Simulation summary

AlScO₃ (Pnma)
functional: HSE06
theoretical smallest valence-to-conduction band gap at the same k-point: 5.175 eV

InGaO₃ (R3c)
functional: PBE
volume: 11.6 Å^3/atom
expt.: InGaO3 (P63/mmc): volume 11.42 Å³/atom (diffraction)